Computed values

ordered Ge0.875Si0.125 (Pmm2), +3% isotropic strain within the (100) plane
functional: DFT (PBE)
atomic volume: 24.7 A^3/atom

arsenic trisulfide (As2S3) (P-1), uniaxially strained by -1.5% along [100]
functional: PBE+D3(BJ)
atomic volume: 23.5 A^3/atom
experimental value: unstrained As2S3 (P-1): volume = 24.42 Å³/atom (diffraction)

ZrTaSiGe (Pmm2), +1% biaxial strain in the (010) plane
functional: DFT (PBEsol)
a: 3.762 angstrom
lattice constant b: 7.567 angstrom
cell length c: 4.820 angstrom
crystallographic density D_x: 9.025 g/cm3
mean nearest-neighbour (NN) spacing: 2.653 angstrom
shortest Zr–neighbor distance in the first coordination shell: 2.708 angstrom

wurtzite indium antimonide, -1% isotropic strain within the (0001) plane
functional: PET-OMAD-S+D3(BJ) (machine-learned potential)
strain energy per atom: 1.742 meV/atom
half-trace of the in-plane stress tensor (compression negative): -0.859 GPa

ordered Y3In0.5Ga0.5C (Fm-3m), same cell size and shape as Y6AlGaC2
functional: PET-MAD-S 1.6 (machine-learned potential)
VRH shear modulus G: 64.94 GPa
Hill-averaged Young's modulus: 157.4 GPa
elastic tensor component C11: 185.6 GPa
elastic tensor component C12: 43.94 GPa
elastic tensor component C44: 61.28 GPa
Poisson's ratio from the Hill-averaged bulk and shear moduli: 0.212

LiFeSb (P4/nmm)
functional: SevenNet-0 (machine-learned potential)
E_f: -0.29 eV per atom

VTaCN (P3m1)
functional: SevenNet-0 (machine-learned potential)
bulk modulus K: 287 GPa

ordered Mg0.5Zn0.5O (Pmn21), -0.8% isotropic strain within the (001) plane
functional: PBEsol+D3(BJ)
computed bandgap energy: 1.72 eV
experimental value: Mg0.5Zn0.5O (alloy): band gap = 4.5 eV (film, metastable solid solution)

As2P5Cl3 (Cm)
functional: r2SCAN+rVV10
DOS within ~0.2 eV of E_F: 0.211 states/eV per atom

MnSiSb2 (P3m1)
functional: r2SCAN meta-GGA
DOS within ~0.2 eV of E_F: 0.378 states/eV per atom
⟨v_F⟩: 5.116 10⁵ m/s
spin polarization P close to the Fermi level: -29.43 %
largest local magnetic moment (spin contribution): 3.794 μ_B

GeSSe (P3m1)
functional: r2SCAN+rVV10
atomic volume: 21.4 A^3/atom

Al2TaNbO8 (Cm), +2% uniaxial strain along [100]
functional: DFT (PBEsol)
a: 16.29 angstrom
lattice constant b: 3.584 angstrom
cell length c: 4.920 angstrom
crystallographic density D_x: 5.268 g/cm3
mean nearest-neighbour (NN) spacing: 1.845 angstrom
shortest O–neighbor distance in the first coordination shell: 1.777 angstrom

CoVO4 (Cmmm), +2% biaxial strain parallel to (100), zero out-of-plane strain
functional: DFT (PBE)
mean nearest-neighbour (NN) spacing: 1.902 angstrom
shortest O–neighbor distance in the first coordination shell: 1.890 angstrom
maximum first-shell bond length around oxygen: 1.960 angstrom

Ni (Fm-3m)
functional: DFT (PBEsol)
atomic volume: 10.4 A^3/atom
experimental value: volume = 10.94 Å³/atom (293 K, diffraction)

lanthanum aluminate (LaAlO3) (I4/mcm), uniaxially strained by -3% along [001]
functional: DFT (PBE)
strain energy per atom: 8.408 meV/atom
axial stress under uniaxial loading (tensile positive): -8.109 GPa

MnFe2 (Fmmm), +0.8% isotropic strain within the (010) plane
functional: PET-OMat-S (machine-learned potential)
strain energy per atom: 1.416 meV/atom
half-trace of the in-plane stress tensor (compression negative): 2.428 GPa

ordered Cd0.2Hg0.2Zn0.6Te (Cm), Cm-ordered, unlike-pair fraction 33%
functional: DFT (PBEsol)
atomic volume: 30.2 A^3/atom

Ga3AlP4 (P-4m2)
functional: DFT-LDA
atomic volume: 19.8 A^3/atom

HfPtS4 (P2/m)
functional: SevenNet-0+D3(BJ) (machine-learned potential)
atomic volume: 18.8 A^3/atom

SbTaAs2I2 (P-6m2)
functional: PBE+D3(BJ)
a: 3.878 angstrom
cell length c: 12.93 angstrom
crystallographic density D_x: 6.966 g/cm3
mean nearest-neighbour (NN) spacing: 2.891 angstrom

ordered W0.25Mo0.75O3 (Pm), -2.4% isotropic strain within the (001) plane
functional: r2SCAN+rVV10
strain energy per atom: 13.02 meV/atom
half-trace of the in-plane stress tensor (compression negative): -7.264 GPa

MnO2 (Pa-3), spins ferromagnetic
functional: DFT (PBE)
magnetic moment: 1.00 μB/atom

RbAsF6 (R-3), -2.4% uniaxial strain along [0001]
functional: PBE+D3
remark: doubtful: this method may have relaxed the cell to another structure than the given one
hole effective mass (harmonic mean over directions): 4.149 m_e
strain energy per atom: 1.022 meV/atom
axial stress under uniaxial loading (tensile positive): -0.911 GPa

LiCrS2 (C2/m), +0.8% isotropic strain within the (001) plane
functional: r2SCAN meta-GGA
magnetic moment: 0.00 μB/atom